1. CSiO4 in Cmmm, no. 65: revPBE me* 0.47 m0
2. KLaC2O6 in Cm, -1.5% biaxial strain in the (001) plane: HSE06@PBE (remark: doubtful) calculated E_gap 7.40 eV
3. HfSSe in P3m1, no. 156, (0001) in-plane biaxial strain of +0.5%: GW (G₀W₀@PBE) calculated E_gap 1.36 eV
4. BeZnO2 in P3m1, no. 156, (0001) in-plane biaxial strain of -0.75%: PBE lowest zone-center optical phonon frequency (negative if imaginary) 176.7 1/cm, direction-averaged optical dielectric constant 3.865, orientationally averaged refractive index in the long-wavelength limit 1.966, linear birefringence (e-ray index minus o-ray index) 0.063
5. InAl3Sb4 in Amm2, no. 38, under uniaxial strain of -1% in the [001] direction: GLLB-SC (remark: doubtful) me* 0.16 m0
6. FePd6Ag in P4/mmm, no. 123: PET-OMat-S (machine-learned potential) elastic tensor component C44 77.02 GPa, isotropic Poisson ratio (VRH) 0.346, vL (polycrystal) 4.394 km s⁻¹, vt (polycrystal) 2.131 km s⁻¹, θD^el 287.4 K
7. MgZn2O3 in P-3m1, no. 164: SevenNet-0+D3(BJ) (machine-learned potential) energy relative to the P2/m ordering 0.838 meV per atom
8. Zn4CdS5 in I-4m2, no. 119: rSCAN hole conductivity effective mass (directional harmonic mean) 0.395 m0
9. NbAs in P-6m2, no. 187: r2SCAN volume 17.6 Å³/atom [measured: NbAs (I41md): volume = 17.39 Å³/atom (diffraction)]
10. SnSi3C2Ge2 in Cm, no. 8: PET-OMat-S (machine-learned potential) (remark: without LO-TO splitting) highest Γ-point phonon frequency 745 1/cm
11. La2RuAlO6 in R-3, no. 148, under uniaxial strain of -1.5% in the [0001] direction: PBEsol ⟨ε⊥⟩ 0.482 %
12. CuZn5O6 in P-4m2: PBE net magnetization 0.08 μ_B/atom
13. IrRh in P4/mmm, no. 123, biaxially strained by -2.25% in the (001) plane, cell otherwise fixed: vdW-DF-cx lowest zone-center optical phonon frequency (negative if imaginary) 183.9 1/cm
14. Ag3Co3MnO8 in R-3m, no. 166: PBE+U maximum local spin moment 3.160 μB
15. ReTe2 in R3m: PBE (remark: doubtful: it includes the strain energy of another functional's geometry) formation enthalpy 0.29 eV atom⁻¹
16. Au3Ag3Sn2 in Pmm2, no. 25, pressurized to 5 GPa: PBEsol density of electronic states g(E) within roughly 0.2 eV on either side of the Fermi level 0.306 states/eV per atom